Calculated properties

cesium hexafluoroosmate(V) (R$\bar{3}$, rhombohedral) | vdW-DF-cx (remark: doubtful) | electron band mass: 6.33 m0
antimony selenobromide (P3m1, trigonal), on the lattice of SbSeCl | PBE0 | theoretical electronic band gap: 1.63 eV [measured: unstrained SbSeBr (Pnma): band gap 1.92 eV (single crystal, photoconductivity spectrum)]
gurimite (barium orthovanadate), -0.5% biaxial strain in the (0001) plane | DFT-HSE06 | theoretical electronic band gap: 5.50 eV [measured: unstrained Ba3V2O8 (R-3m): optical gap 3.57 eV (powder, diffuse reflectance edge)]
BaSrCdAs$_2$ (Cmc2$_1$, orthorhombic), on the lattice of BaSrMgAs2 | LC-ωPBE | theoretical direct band gap: 5.469 eV
Cs$_2$SnSe$_3$ (Cmcm, orthorhombic) | DFT-HSE06 | formation energy from the elements: -0.97 eV per atom
La2NiZn (R3m) | LDA (VWN) | theoretical electronic band gap: 0.00 eV
GaAl$_3$P$_3$Sb (Cm, monoclinic) | r2SCAN-L | formation energy from the elements: -0.49 eV per atom
TiNbMo$_4$ (P$\bar{3}$m1, trigonal) | DFT-PBEsol (remark: without LO-TO splitting) | top zone-centre optical mode: 307 cm-1
ScOF (F-43m) | B1WC | theoretical electronic band gap: 6.46 eV
Ta$_2$CuCS$_2$ (P3m1, trigonal) | DFT-PBEsol | atomic volume: 14.2 Å³/atom
ordered Mg$_{0.5}$Zn$_{0.5}$S (I4$_1$/amd, tetragonal) | DFT-HSE06 | theoretical electronic band gap: 2.03 eV
Y$_6$MoO$_{12}$ (R$\bar{3}$, rhombohedral), +3% uniaxial strain along [11-20] | DFT-HSE06 | theoretical electronic band gap: 3.65 eV
aluminum thiophosphate (I$\bar{4}$, tetragonal) | PET-OMAD-S (machine-learned potential) | Hill-averaged shear modulus G$_H$: 15.65 GPa | aggregate Young's modulus Y (VRH): 38.54 GPa | c$_{11}$: 43.95 GPa | c$_{12}$: 2.16 GPa | c$_{13}$: 22.93 GPa | c$_{33}$: 39.01 GPa
Sr3Bi2Se6 (R-3m), -1% uniaxial strain along [1-100] | r2SCAN+D3(BJ) | strain energy per atom: 0.577 meV atom⁻¹ | axial stress under uniaxial loading (tensile positive): -0.619 GPa
MoGeSi (Cmmm) | HISS+SOC | mean density of states in a window of roughly ±0.2 eV centred on E$_F$: 0.046 states/eV per atom
L12 PdCu3 (Pm-3m) | HSE03 (remark: doubtful: it includes the strain energy of another functional's geometry) | ΔE relative to I4/mmm: -8.82 meV atom⁻¹